{"compound": "hexagonal Y3PdNiCuAl3", "space_group": "P-6, hexagonal", "method": "r²SCAN", "bulk modulus [GPa]": 94}
{"compound": "rhombohedral Ag9Al5Cd", "space_group": "R3, rhombohedral", "method": "HSE", "computed band gap [eV]": 0.00}
{"compound": "monoclinic Ta8Nb2Pd", "space_group": "C2/m, monoclinic", "method": "SevenNet-0 (machine-learned potential)", "lowest optical phonon at the zone centre (negative if imaginary) [cm⁻¹]": 49.17}
{"compound": "KLi3Ta4O12", "space_group": "Im-3", "method": "GGA-PBEsol", "bulk modulus [GPa]": 140}
{"compound": "cubic rubidium trifluorocadmate", "space_group": "Pm-3m, cubic", "method": "evGW0@r2SCAN", "onset of strong absorption (10 per μm) [eV]": 8.795, "reflectance at 589 nm [%]": 3.034, "refractive index at 589 nm": 1.422, "extinction coefficient at 589 nm": 0.000, "refractive index at 193 nm": 1.498, "extinction coefficient at 193 nm": 0.000}
{"compound": "trigonal Cd3Mg3S2Se4", "space_group": "P3m1, trigonal", "method": "LDA", "computed band gap [eV]": 1.05}
{"compound": "tetragonal HfSi3C2Ge2", "space_group": "P-4m2, tetragonal", "method": "GGA-PBEsol", "volume [Å³/atom]": 14.9}
{"compound": "gamma-TiCu", "method": "HSE12s", "density of states within about 0.2 eV of the Fermi level [states/eV per atom]": 0.472, "mean Fermi velocity [10⁵ m/s]": 4.462}
{"compound": "monoclinic Mg3Gd2Co2", "space_group": "C2/m, monoclinic", "method": "BEEF-vdW", "remark": "doubtful: it includes the strain energy of another functional's geometry", "formation energy [eV/atom]": -0.10}
{"compound": "Hf4Mn", "space_group": "Ibam", "system": "-1% biaxial strain in the (001) plane", "method": "BEEF-vdW", "computed band gap [eV]": 0.00}
{"compound": "orthorhombic Mo3Ga4", "space_group": "Immm, orthorhombic", "method": "PET-OMat-S (machine-learned potential)", "formation energy [eV/atom]": 0.09}
{"compound": "hexagonal Hf4TlGaN2", "space_group": "P-6m2, hexagonal", "method": "HSE", "density of states within about 0.2 eV of the Fermi level [states/eV per atom]": 0.239}
{"compound": "NO2", "space_group": "P-1", "system": "at 4.5 GPa", "method": "HSE06+D3", "longest distance from O to its first shell of neighbours [Å]": 1.187, "change in volume [%]": -20.22}
{"compound": "hexagonal silicon(IV) sulfide", "space_group": "P6_322, hexagonal", "method": "optB86b-vdW", "hole mass (harmonic mean over directions) [m_e]": 0.848}
{"compound": "monoclinic Ba4PbSeI2", "space_group": "P2/m, monoclinic", "system": "biaxial ε∥ = -4.5%, (001) plane", "method": "r²SCAN", "energy relative to the unstrained cell [meV/atom]": 23.39, "mean in-plane stress, positive in tension [GPa]": -1.782}
{"compound": "rhombohedral In2Ga5As5Sb2", "space_group": "R3m, rhombohedral", "system": "2 GPa", "method": "PBEsol+D3(BJ)", "computed band gap [eV]": 0.00}
{"compound": "trigonal Fe2Co", "space_group": "P-3m1, trigonal", "system": "biaxial ε∥ = -1.2%, (0001) plane", "method": "GGA-PBEsol", "density of states within about 0.2 eV of the Fermi level [states/eV per atom]": 0.743, "mean Fermi velocity [10⁵ m/s]": 3.767, "spin polarisation near the Fermi level [%]": -39.32, "largest spin moment on one atom [μB]": 2.478, "magnetocrystalline anisotropy (positive for an easy axis) [meV/atom]": 0.089, "magnetocrystalline anisotropy per volume (positive for an easy axis) [MJ/m³]": 1.315}
{"compound": "rhombohedral BeCd6Se7", "space_group": "R3, rhombohedral", "method": "LDA", "hole mass (harmonic mean over directions) [m_e]": 0.159}
{"compound": "tetragonal ZnTaNi2", "space_group": "P4/mmm, tetragonal", "method": "r2SCAN+rVV10", "computed band gap [eV]": 0.00}
{"compound": "orthorhombic SbNO", "space_group": "I2_12_12_1, orthorhombic", "system": "uniaxial [001] strain of -1.5%", "method": "PET-MAD-S 1.6 (machine-learned potential)", "volume [Å³/atom]": 20.4}
{"compound": "monoclinic TiMo3SSe7", "space_group": "Pm, monoclinic", "method": "rev-vdW-DF2", "formation energy [eV/atom]": -0.78}
{"compound": "N", "space_group": "P42/mnm", "measured": "N2 (Pa-3): optical gap = 8.5 eV (film, 6 K, VUV absorption)", "method": "DD-PBE0", "computed band gap [eV]": 14.26}
{"compound": "tetragonal Cd2GeTe4", "space_group": "I-42m, tetragonal", "method": "r²SCAN", "formation energy [eV/atom]": -0.33}
{"compound": "tetragonal FeGaO4", "space_group": "I4_1md, tetragonal", "system": "biaxial ε∥ = -0.8%, (001) plane", "method": "HSE12s", "largest spin moment on one atom [μB]": 3.092}
{"compound": "rhombohedral InGe3O6H3", "space_group": "R3m, rhombohedral", "method": "r²SCAN", "remark": "doubtful", "hole mass (harmonic mean over directions) [m_e]": 1.901}
{"compound": "tetragonal Cd3SeTe2", "space_group": "I4/mmm, tetragonal", "system": "3 GPa", "method": "GGA-PBEsol", "volume [Å³/atom]": 24.4}
{"compound": "orthorhombic TiW4", "space_group": "Fmmm, orthorhombic", "method": "r²SCAN", "density of states within about 0.2 eV of the Fermi level [states/eV per atom]": 0.612}
{"compound": "monoclinic Sc4SbTe4", "space_group": "C2/m, monoclinic", "system": "uniaxial [001] strain of +2%", "method": "r²SCAN", "computed band gap [eV]": 0.00}
{"compound": "Cd2SeTe", "system": "two-dimensional (2D) nanosheet", "method": "LDA", "density of states within about 0.2 eV of the Fermi level [states/eV per atom]": 0.208}
{"compound": "orthorhombic Cu3Mo13", "space_group": "Amm2, orthorhombic", "method": "MACE-MPA-0 (machine-learned potential)", "volume [Å³/atom]": 15.2}
{"compound": "tetragonal zinc iron oxide", "space_group": "I4_1/amd, tetragonal", "method": "WC", "net magnetic moment [μB/atom]": 0.00}
{"compound": "tetragonal Hf5S4", "space_group": "I4/m, tetragonal", "method": "HSE", "computed band gap [eV]": 0.00}